Computed values

Calculations on CaTiAu₂Ge (space group I-4m2) with optB88-vdW yield a formation enthalpy of -0.54 eV atom⁻¹. With GAM, we obtain for Li₂LaGaO₄ (space group I-42m) (in the unit cell of Li₂LaAlO₄) a static relative permittivity of 14.9. Calculations on Ni₂Pd₇ (space group Fmmm) with HSE06 yield a computed band gap of 0.00 eV. With r²SCAN+D3(BJ), we obtain for Sn₂PtS₃Se₃ (space group P3m1) a V/N of 23.0 Å3/atom. With PBEsol, we obtain for SrRu₂P₂ (space group I4/mmm) a ρ(300 K) of 23.9 μΩ-cm. With MN12-SX, we obtain for CaMoSe4 (space group I41/a) a computed band gap of 0.90 eV. With PET-OMat-S (machine-learned potential), we obtain for LiCaAs (space group P6₃/mmc) a VRH shear modulus G of 37.22 GPa, a Young's modulus (Voigt–Reuss–Hill average) of 87.65 GPa, an elastic constant C11 of 106.6 GPa, an elastic constant C12 of 25.96 GPa, an elastic constant C13 of 21.34 GPa and an elastic constant C33 of 67.62 GPa. With GW (G₀W₀@HSE06), we obtain for Zn₅Se₃STe (space group Cm) ((001)-plane biaxial strain: +1%) a computed minimum direct band gap of 2.570 eV. Calculations on RuAg (space group P4/mmm) with PBEsol yield a density of 11.60 g/cm³, an average distance from each atom to its closest neighbor of 2.621 Å, a cell parameter a of 2.621 Å, a c lattice constant of 4.354 Å and a ⟨d⟩ from the Ag site to its 12 NNs of 2.780 Å. With HSE06, we obtain for C54-TiSi₂ ((100)-plane biaxial strain: +1.6%) a D(E) averaged from about 0.2 eV below to about 0.2 eV above E_F of 0.298 states/eV per atom. In the lab, FeGe2 (C16, I4/mcm) at ambient pressure shows a = 5.908, c = 4.957 Å. In the lab, FeGe2 (tetragonal, I4/mcm) at ambient pressure shows a density of 7.7 g/cm³. Calculations on CuAl2-type FeGe₂ (at a pressure of 9 GPa) with r2SCAN yield a cell parameter a of 5.777 Å, a c lattice constant of 4.807 Å, a density of 8.327 g/cm³, an average distance from each atom to its closest neighbor of 2.464 Å, a minimum first-shell coordination distance d_min of Ge of 2.494 Å and a distance from Ge to its farthest first-shell neighbor of 3.090 Å. Measurements on MgSiAs2 (I-42d) at ambient pressure find a band gap of 1.83 eV. With r2SCAN, we obtain for chalcopyrite MgSiAs₂ (at a pressure of 0.5 GPa) a computed minimum direct band gap of 1.505 eV. With MACE-MPA-0 (machine-learned potential), we obtain for YAgSe2 (space group C2/m) a V/N of 27.0 Å3/atom. With SevenNet-l3i5 (machine-learned potential), we obtain for ScGa₂AlN₄ (space group Pmm2) a VRH shear modulus G of 72.08 GPa, a Young's modulus (Voigt–Reuss–Hill average) of 188.4 GPa, a Hill-averaged Poisson ratio of 0.307, a v_L (polycrystal) of 7.545 km/s, a polycrystalline transverse sound velocity of 3.981 km/s and a Debye characteristic temperature from elastic data of 575.5 K. Calculations on AgAlSe₂ (space group P3m1) (uniaxial strain ∥ [1-100]: +1.5%, transverse dimensions constant) with HSE06 yield an average distance from each atom to its closest neighbor of 2.553 Å, a minimum first-shell coordination distance d_min of Se of 2.522 Å and a distance from Se to its farthest first-shell neighbor of 2.833 Å. With HSE06, we obtain for NbMo3 (space group P42/mmc) (remark: without LO-TO splitting) a highest optical phonon frequency at Γ of 287 1/cm. With r2SCAN, we obtain for Sc6OsRu3Au2 (space group I4mm) a V/N of 17.2 Å3/atom. Calculations on Au₃AgCu₂ (space group P4/mmm) with r2SCAN (remark: without LO-TO splitting) yield a highest optical phonon frequency at Γ of 190 1/cm. Calculations on ThTeF2 (space group Pmmn) (-0.8% uniaxial strain along [001]) with r2SCAN yield a strain energy of 0.325 meV atom⁻¹ and a tension-positive uniaxial stress of -0.667 GPa. With HSEsol, we obtain for NiPt₅Cu₄Ga₂ (space group C2/m) a V/N of 13.1 Å3/atom. With PET-OMAD-S (machine-learned potential), we obtain for Hf₂PdCu (space group P4/mmm) a lowest optical-branch frequency at the BZ center (negative for an imaginary mode) of 81.39 1/cm. Calculations on Na2Ag2Cl3Br (space group P4/mmm) with AM05 yield a V/N of 22.3 Å3/atom. With PET-OMat-S (machine-learned potential), we obtain for Zn₂GeSiN₄ (space group I-42m) (-1% strain applied along the [001] axis) a strain energy of 0.617 meV atom⁻¹ and a tension-positive uniaxial stress of -1.862 GPa. Calculations on Cs₃RbAu₂HCl (space group Pm) with PET-OMat-S (machine-learned potential) yield a bulk modulus of 9 GPa.